Computed values

Task: estimate the LDA result for a Bi substitutional on Te (next to 1 Cd and 3 Zn) in CdS₃Te₃Zn₅ (space group P3m1) (1 of 9 replaced).
Answer: cell parameter a 4.014 Å, c 20.27 Å, average of the 4 shortest interatomic distances from the doping site 2.613 Å and volumetric strain based on volume per atom -0.073 %

Task: estimate the LDA result for Ba3SrTa2O9 (space group P-3m1).
Answer: cell parameter a 5.876 Å and c 7.474 Å
Experimentally, it has a = 5.95, c = 7.47 Å (powder).

Task: estimate the PBE result for HfV₂H₄ (hafnium vanadium hydride) (space group I4₁/a).
Answer: cell parameter a 5.427 Å, c 7.850 Å, volumetric mass density 8.172 g cm⁻³, avg. NN distance rNN 1.834 Å and avg. distance from Hf to its 8 NNs 2.043 Å

Q: What does PBEsol give for C substituting for N (next to 3 La, 1 N and 3 Ti) in La2TiMoN4 (space group P-6m2) (1 in 16)?
A: The cell parameter a is 3.164 Å, the c is 11.68 Å, the average of the 7 shortest interatomic distances from the doping site is 2.322 Å and the volumetric strain based on volume per atom is 0.637 %.

Q: What does PBE give for an Au substitutional on Cd in ordered Cd₀.₅Hg₀.₅S₀.₅Te₀.₅ (space group Pmm2) (biaxial ε∥ = +2% on (001) ≡ {001}_tet, 25% Au)?
A: The cell parameter a is 4.550 Å, the length of lattice vector b is 4.560 Å, the c is 6.000 Å, the average of the 4 shortest interatomic distances from the doping site is 2.640 Å and the volumetric strain based on volume per atom is -1.779 %.

Q: What does LDA give for a Sb substitutional on Pb in TaPbS₂ (tantalum lead sulfide) (space group P6₃/mmc) (1 of 8 replaced)?
A: The cell parameter a is 3.300 Å, the c is 17.59 Å, the average of the 2 shortest interatomic distances from the doping site is 2.815 Å and the volumetric strain based on volume per atom is -0.375 %.

Task: estimate the PBE result for C₃Ge₂Si₃Sn₂ (space group R3m).
Answer: cell parameter a 3.627 Å, c 45.20 Å, volumetric mass density 4.865 g cm⁻³, avg. NN distance rNN 2.107 Å and shortest interatomic distance 1.893 Å

Task: estimate the PBEsol result for CuAu-I ordered In₀.₅Ga₀.₅As.
Answer: cell parameter a 4.145 Å, c 5.910 Å, volumetric mass density 5.467 g cm⁻³, avg. NN distance rNN 2.513 Å and avg. distance from As to its 4 NNs 2.547 Å

Q: What does PBEsol give for ordered Sc₀.₅In₀.₅Co₃N (space group P4/mmm)?
A: The cell parameter a is 3.784 Å and the c is 7.583 Å.

Task: estimate the rev-vdW-DF2 result for a Sb substitutional on W in ordered W₀.₅Mo₀.₅SeTe (space group P3m1) (+2.25% biaxial strain in the (0001) plane, 1/4 doping).
Answer: cell parameter a 3.463 Å, c 13.58 Å, average of the 6 shortest interatomic distances from the doping site 2.873 Å and volumetric strain based on volume per atom 0.988 %

Q: What does PBEsol give for a sheet of NbSe2?
A: The cell parameter a is 3.417 Å and the distance between the outermost atomic planes is 3.345 Å.

Task: estimate the PBE result for Mg substituting for Ga in β-GaAlO3 (space group C2/m) (16.7% Mg).
Answer: cell parameter a 12.24 Å, length of lattice vector b 2.996 Å, c 5.793 Å, average of the 4 shortest interatomic distances from the doping site 1.940 Å and volumetric strain based on volume per atom 0.886 %